Task: estimate the PBE result for rhombohedral Ga6InSb7 in R3m.
Answer: cell parameter a 4.441 Å, c lattice constant 76.07 Å, ρ 5.313 g/cc, average nearest-neighbor distance 2.700 Å, min. Ga–1NN distance 2.685 Å and d_max from Ga to its first coordination shell 2.709 Å

Task: estimate the PBE result for monoclinic NiCoGeSi in P21 (uniaxial strain ε = +1.2% along [100]).
Answer: cell parameter a 4.617 Å, b-axis lattice constant 4.569 Å, c lattice constant 4.560 Å, ρ 7.540 g/cc, average nearest-neighbor distance 2.355 Å and min. Co–1NN distance 2.314 Å

Task: estimate the PBEsol result for Pb3S2Se in P-3m1 (-0.75% uniaxial strain along [0001]).
Answer: cell parameter a 4.232 Å, c lattice constant 10.26 Å, ρ 7.983 g/cc, average nearest-neighbor distance 2.969 Å, min. Pb–1NN distance 2.955 Å and d_max from Pb to its first coordination shell 3.034 Å

Task: estimate the PBE result for tetragonal SnTiBa2O6 in P4/mmm (biaxial ε_∥ = -3%, (001) plane).
Answer: cell parameter a 5.629 Å, c lattice constant 4.222 Å, ρ 6.669 g/cc, average nearest-neighbor distance 2.157 Å, min. Ba–1NN distance 2.814 Å and d_max from Ba to its first coordination shell 2.902 Å

Q: What does PBE+D3(BJ) give for 1T-HfS2 in P-3m1 (-1.5% biaxial strain in the (0001) plane)?
A: The cell parameter a is 3.544 Å, the c lattice constant is 5.786 Å, the ρ is 6.400 g/cc, the average nearest-neighbor distance is 2.524 Å, the min. S–1NN distance is 2.524 Å and the d_max from S to its first coordination shell is 2.524 Å.
Experimentally, unstrained HfS2 (P-3m1) has a density of 6.03 g/cm³. Experimentally, unstrained HfS2 (octahedral coordination, P-3m1) has a = 3.635, c = 5.837 Å.

Q: What does PBEsol give for YAlSe3 in R32?
A: The cell parameter a is 6.792 Å, the c lattice constant is 18.16 Å, the ρ is 4.846 g/cc, the average nearest-neighbor distance is 2.625 Å, the min. Al–1NN distance is 2.587 Å and the d_max from Al to its first coordination shell is 2.605 Å.

Task: estimate the PBE result for Ga2AlPAs2 in P3m1 (+2.4% uniaxial strain along [0001]).
Answer: cell parameter a 3.989 Å, c lattice constant 10.04 Å, ρ 4.171 g/cc, average nearest-neighbor distance 2.447 Å, min. As–1NN distance 2.466 Å and d_max from As to its first coordination shell 2.522 Å

Q: What does PBEsol give for hexagonal NbScAs2 in P-6m2?
A: The cell parameter a is 3.651 Å, the c lattice constant is 12.85 Å, the ρ is 6.442 g/cc, the average nearest-neighbor distance is 2.626 Å, the min. Sc–1NN distance is 2.637 Å and the d_max from Sc to its first coordination shell is 2.703 Å.

Q: What does PBEsol give for cubic Cu in Fm-3m?
A: The cell parameter a is 3.555 Å, the ρ is 9.396 g/cc and the average nearest-neighbor distance is 2.514 Å.
In experiments on Cu (Fm-3m), a = 3.61 Å (fcc, 298 K) and the density is 8.96 g/cm³ (cubic, 298 K).

Task: estimate the r2SCAN result for tetragonal BiPbSbTe4 in I-4m2.
Answer: cell parameter a 6.292 Å, c lattice constant 12.68 Å, ρ 6.934 g/cc and average nearest-neighbor distance 3.097 Å

Q: What does LDA give for Li2SrGeS4 in I-42m (+1.6% biaxial strain in the (001) plane)?
A: The cell parameter a is 6.556 Å, the c lattice constant is 7.457 Å, the ρ is 3.133 g/cc, the average nearest-neighbor distance is 2.380 Å, the min. Sr–1NN distance is 3.076 Å and the d_max from Sr to its first coordination shell is 3.078 Å.
In the lab, unstrained Li2SrGeS4 (tetragonal, I-42m) shows a = 6.542, c = 7.751 Å and a density of 3.027 g/cm³ (X-ray density).

Q: What does PBE give for CuAu-type In0.5Ga0.5P?
A: The cell parameter a is 4.042 Å, the c lattice constant is 5.766 Å, the ρ is 4.346 g/cc and the average nearest-neighbor distance is 2.449 Å.

Q: What does rev-vdW-DF2 give for W3MoS4Te4 in P3m1 (-2% biaxial strain in the (0001) plane)?
A: The cell parameter a is 3.277 Å, the c lattice constant is 26.74 Å, the ρ is 8.590 g/cc, the average nearest-neighbor distance is 2.545 Å, the min. Mo–1NN distance is 2.416 Å and the d_max from Mo to its first coordination shell is 2.713 Å.

Task: estimate the LDA result for rhombohedral TaTiCN in R3m (under 2 GPa).
Answer: cell parameter a 3.043 Å, c lattice constant 14.95 Å, ρ 10.59 g/cc, average nearest-neighbor distance 2.133 Å, min. C–1NN distance 2.104 Å and d_max from C to its first coordination shell 2.157 Å

Q: What does PBEsol give for trigonal AlIn5Pd3 in P3m1 (remark: doubtful: the k-mesh, or the interpolation on it, may be too coarse)?
A: The cell parameter a is 4.391 Å and the c lattice constant is 11.12 Å.

Q: What does PBE give for cubic Ru2Ta in Fd-3m?
A: The cell parameter a is 7.202 Å, the ρ is 13.62 g/cc and the average nearest-neighbor distance is 2.693 Å.

Q: What does PBEsol give for monoclinic HfSnSiO6 in P2?
A: The cell parameter a is 5.596 Å, the b-axis lattice constant is 6.310 Å, the c lattice constant is 5.710 Å, the ρ is 3.889 g/cc, the average nearest-neighbor distance is 1.760 Å and the interaxial angle β in the conventional cell is 116.9 deg.

Q: What does PBE give for monoclinic SnGeSiN4 in Pm (biaxial ε_∥ = -0.5%, (100) plane)?
A: The cell parameter a is 8.067 Å, the b-axis lattice constant is 3.136 Å, the c lattice constant is 8.122 Å, the ρ is 5.013 g/cc, the average nearest-neighbor distance is 1.839 Å and the min. Si–1NN distance is 1.718 Å.

Task: estimate the PBEsol result for CsInO2 in P63/mmc.
Answer: cell parameter a 3.416 Å, c lattice constant 13.22 Å, ρ 6.950 g/cc, average nearest-neighbor distance 2.433 Å, min. Cs–1NN distance 2.962 Å and d_max from Cs to its first coordination shell 2.962 Å

Q: What does r²SCAN+rVV10 give for hexagonal Al2B2N3P in P-6m2?
A: The cell parameter a is 3.196 Å, the c lattice constant is 13.83 Å, the ρ is 2.016 g/cc and the average nearest-neighbor distance is 1.845 Å.

Task: estimate the PBE+D3(BJ) result for monoclinic ordered MoS0.75Se1.25 in Pm (uniaxial strain ε = +0.5% along [100]).
Answer: cell parameter a 5.612 Å, b-axis lattice constant 3.225 Å, c lattice constant 12.56 Å, ρ 6.391 g/cc, average nearest-neighbor distance 2.454 Å and min. S–1NN distance 2.399 Å

Q: What does PBEsol give for KTe in P-62m?
A: The cell parameter a is 9.493 Å, the c lattice constant is 6.382 Å, the ρ is 3.334 g/cc and the average nearest-neighbor distance is 3.170 Å.
Experiment gives it a = 9.664, c = 6.478 Å (diffraction).

Task: estimate the PBE result for monoclinic Mg10GeBi in C2 (remark: doubtful: the k-mesh, or the interpolation on it, may be too coarse).
Answer: cell parameter a 10.99 Å, c lattice constant 9.567 Å and interaxial angle β in the conventional cell 107.9 deg

Task: estimate the PBEsol result for orthorhombic Al5Cu4Co3 in Cmm2.
Answer: cell parameter a 4.589 Å, b-axis lattice constant 8.242 Å, c lattice constant 8.110 Å, ρ 6.127 g/cc and average nearest-neighbor distance 2.342 Å